First-principles data

| Crystal | Space group | Theory | Estimated Eem (Ce³⁺, 5d→4f) [eV] |
|---|---|---|---|
| Sr6HfO8 (strontium hafnium oxide) | No. 225 | an estimate of Ce³⁺'s light (r²SCAN+U ΔSCF and a learned potential's force constants, scaled to measurement) | 2.39 |
| Y2ZnS4 (yttrium zinc sulfide) | No. 62 | an estimate of Ce³⁺'s light (r²SCAN+U ΔSCF and a learned potential's force constants, scaled to measurement) | 2.29 |